Simulation summary

VZnCu2S4 (I-42m) was studied in DFT (PBEsol) (remark: doubtful: it relaxed to a cell whose proportions differ from the given one's by over 8%), where its electronic DOS in a window of about ±0.2 eV centered on the Fermi energy equals 0.340 states/eV per atom, its near-EF spin polarization equals 99.83 % and its maximum local spin moment equals 0.924 μB. PbRuSr2O6 (P4/mmm) was studied in DFT (PBEsol), where its mean atomic volume equals 13.8 A^3/atom. GeSb (R3m) was studied in r²SCAN+rVV10, where its incompressibility equals 30 GPa. SnSi8C (R3m) (uniaxial strain ε = -1.6% along [11-20]) was studied in PET-OMat-S (machine-learned potential), where its strain-induced change in total energy equals 1.794 meV per atom and its uniaxial normal stress (compression negative) equals -1.758 GPa. Within r2SCAN meta-GGA, FeRb2F5 (P4/mmm) is found to have a mean atomic volume of 18.9 A^3/atom. Experimentally, FeRb2F5 (Pnma) has a volume of 16.48 Å³/atom (diffraction). Within WC, GaV2O6 (C2/m) (remark: doubtful: it includes the strain energy of another functional's geometry) is found to have an enthalpy of formation of -2.17 eV per atom. ZrPdSi (P63mc) was studied in MS0, where its calculated energy band gap equals 0.00 eV. Within r²SCAN+rVV10, Pb3SeTe2 (P-3m1) is found to have an enthalpy of formation of -0.55 eV per atom.